Simulation summary

SevenNet-0 (machine-learned potential) gives TiZrCrN₃ (I4mm) an average volume per atom of 10.4 Å³/atom.
PET-OMat-S (machine-learned potential) gives Li₂CuO₂ (Immm) (remark: without LO-TO splitting) a maximum zone-center phonon frequency (no LO-TO splitting) of 613 cm^-1.
Measurements on unstrained Si (Cmcm) find a smallest direct gap of 1.39 eV (powder, optical absorption edge). HSE06@PBE predicts that open-framework Si (Si24) (-2.4% uniaxial strain along [010]) has a calculated minimum direct band gap of 1.011 eV.
GGA-PBEsol predicts that MnO₂ (Pnnm) (+2% uniaxial strain along [001]) has a magnetic moment of 0.00 μB per atom.
In the lab, Li2CO3 (C2/c) shows a formation enthalpy of -1200 kJ/mol, or -2.1 eV/atom (thermochemical compilation). GGA-PBE gives high-pressure hexagonal Li₂CO₃ a formation energy of -1.87 eV atom⁻¹.
DFT-LDA gives Cs2ClI (R-3m) an elastic constant C13 of 14.20 GPa, an elastic constant C33 of 19.39 GPa, an elastic constant C44 of 12.90 GPa, an isotropic Poisson ratio (VRH) of 0.325, a polycrystalline longitudinal elastic wave velocity vl of 2.469 km/s and a transverse acoustic velocity vT in polycrystalline form of 1.257 km/s.
PBE+U gives Ba7FePt2O12 (R32) a highest spin magnetic moment among all atomic sites of 3.740 μ_B.
optB88-vdW gives chalcopyrite CuGaTe2 (I-42d) an average volume per atom of 28.9 Å³/atom.
GGA-PBE gives AuCdSb (F-43m) (-1.2% uniaxial strain along [001]) a N(E) within ~0.2 eV of EF of 0.304 states/eV per atom, a mean magnitude of the group velocity on the Fermi surface of 8.862 10⁵ m/s, a strain energy of 0.360 meV/atom and a tension-positive uniaxial stress of -0.398 GPa.
GGA-PBEsol gives NbFeSb half-Heusler a formation energy of -0.33 eV atom⁻¹.
PBE+D3(BJ) gives Mo2SSe3 (P-3m1) an electron effective mass of 0.59 m_0.
GGA-PBE predicts that GeTiO₄ (P-42₁m) (on the lattice of HfTiO4) has an electron effective mass of 2.11 m_0.
DFT-LDA gives SnSi₂Ge₃ (P3m1) (+1% uniaxial strain along [0001], other dimensions held) (remark: without LO-TO splitting) a maximum zone-center phonon frequency (no LO-TO splitting) of 388 cm^-1.
GGA-PBE gives Ni₃AuAg₂ (P-3m1) an average volume per atom of 14.3 Å³/atom.
PET-OMat-S (machine-learned potential) gives ordered CrP₀.₅As₀.₅ (P-6m2) a GH of 53.39 GPa, an aggregate Young's modulus Y (VRH) of 122.8 GPa, an elastic constant C11 of 79.24 GPa, an elastic constant C12 of 19.03 GPa, an elastic constant C13 of 61.74 GPa and an elastic constant C33 of 181.9 GPa.
SevenNet-0+D3(BJ) (machine-learned potential) gives ordered YSc₀.₅In₀.₅N₂ (R3m) (+0.75% shear strain between [1-100] and [0001]) a strain energy of 0.178 meV/atom and a shear stress component of 0.579 GPa.
GGA-PBE gives a nanosheet of ordered Hf₀.₅Ti₀.₅Se₂ (+1.5% biaxial strain in its plane) an ionization potential of 5.41 eV.
DFT-LDA gives ordered Sn₀.₅Si₀.₅O₂ (Cmmm) (+1.6% biaxial strain in the (100) plane, other dimensions held) a low-frequency dielectric constant of 14.6.
GGA-PBE predicts that YHO₂ (Pnma) has an average volume per atom of 12.2 Å³/atom.
r2SCANh gives La₂ScLuO₆ (Pm) a calculated minimum direct band gap of 4.790 eV.
GGA-PBEsol predicts that LiAu₂PbSn₂ (R3m) has a N(E) within ~0.2 eV of EF of 0.477 states/eV per atom.
HSE06@PBE predicts that a nanosheet of Bi₃SbTe₆ has a calculated minimum direct band gap of 1.564 eV.
PET-OMat-S (machine-learned potential) gives ordered Cs₀.₅Na₀.₅Cd₄Bi₃ (Pmmm) (-0.75% biaxial strain in the (001) plane) a strain energy of 0.229 meV/atom and a mean biaxial stress (tension positive) of -0.158 GPa.
GGA-PBEsol gives ordered Mg₀.₅Zn₀.₅O (P-6m2) (-1.5% biaxial strain in the (10-10) plane) a unit cell dimension c of 4.212 Å, a density of 4.569 g/cc, an avg. NN distance rNN of 2.010 Å, a shortest O–neighbor distance in the first coordination shell of 2.010 Å, a longest O bond length in the first coordination shell of 2.106 Å and a lattice strain perpendicular to the (10-10) planes of 1.838 %.
SevenNet-0 (machine-learned potential) predicts that YRh₅ (P6/mmm) has a formation energy of -0.32 eV atom⁻¹.
PBE+U gives TaNb₂VO₁₀ (Pm) a hole effective mass (harmonic mean over directions) of 2.179 m_0.
GGA-PBE gives Au₂SiP₂ (Cmcm) a formation energy of 0.11 eV atom⁻¹.
PET-OMat-S (machine-learned potential) predicts that zinc-blende GaP (-3% biaxial strain in the (001) plane) has a frequency of the lowest Γ-point optical mode (negative values denote imaginary frequencies) of 356.9 cm^-1.
r²SCAN predicts that SrPbTi₂O₆ (P4/mmm) (-0.5% biaxial strain in the (001) plane) has a lattice parameter a of 3.906 Å, a unit cell dimension c of 7.886 Å, a density of 6.716 g/cc, an avg. NN distance rNN of 2.117 Å, a shortest Pb–neighbor distance in the first coordination shell of 2.762 Å and a longest Pb bond length in the first coordination shell of 2.802 Å.
PET-OMAD-S (machine-learned potential) gives Y₄Se₃ (R-3m) a GH of 32.82 GPa, an aggregate Young's modulus Y (VRH) of 85.22 GPa, an elastic constant C11 of 112.4 GPa, an elastic constant C12 of 29.95 GPa, an elastic constant C13 of 61.75 GPa and an elastic constant C33 of 108.9 GPa.
SevenNet-l3i5 (machine-learned potential) gives CsAlSiO₄ (Pna2₁) a formation energy of -2.80 eV atom⁻¹.
GGA-PBE predicts that TaMo₃As₄ (P-6m2) (+1% uniaxial strain along [0001]) has a mean lateral strain ε_lat of -0.388 %.